compound & symmetry & system & theory & remark & result & expt. \\
\hline
Mg2TiGeO6 & R3 & - & PBEsol+U & - & harmonic mean of the directional hole effective masses 1.652 m_0 & - \\
NiCu2O4 & #74 & - & PW91 & - & volume per atom 10 Å³/atom & - \\
Ga4As3Sb & #25 & - & GFN1-xTB (tight binding) & - & compression modulus 56 GPa & - \\
TiZrBa2O6 & #123 & under an applied pressure of 16 GPa & DFT (LDA) & - & volume per atom 12 Å³/atom & - \\
HfPtSe4 & C2/m & +2% biaxial strain in the (100) plane & rev-vdW-DF2 & - & volume per atom 24 Å³/atom & - \\
Ga3AlO6 & #146 & biaxial ε∥ = +1%, (0001) plane & HSE06@PBE & - & calculated band-gap energy 4.5 eV & Al0.5Ga1.5O3 (alloy, monoclinic beta, C2/m): band gap 5.15 eV (film, XPS energy loss onset) \\
Co7Fe & #123 & uniaxial [100] strain of -1.5% & SevenNet-0 (machine-learned potential) & - & volume per atom 11 Å³/atom & - \\
half-Heusler lithium zinc phosphide & - & uniaxial [110] strain of +2.25% & DFT-PBE & - & calculated band-gap energy 1.2 eV & unstrained LiZnP (F-43m): band gap 2.04 eV (direct) \\
SnSiO4 & #5 & - & DFT (LDA) & doubtful & harmonic mean of the directional hole effective masses 4.591 m_0 & - \\
Nb2WMoTe8 & Pmm2 & - & DFT (LDA) & doubtful: it includes the strain energy of another functional's geometry & E_f -0.3 eV/atom & - \\
D022 Ni3V & - & +1% strain along the [001] axis, no transverse cell relaxation & DFT (LDA) & - & DOS within ~0.2 eV of EF 0.674 states/eV per atom; Fermi-surface average of vF 2.720 10⁵ m/s & - \\
α-silicon nitride & - & - & PET-MAD-S 1.6 (machine-learned potential) & - & compression modulus 225 GPa & bulk modulus 228.5 GPa (powder, 295 K, X-ray diffraction under static compression to 48 GPa) \\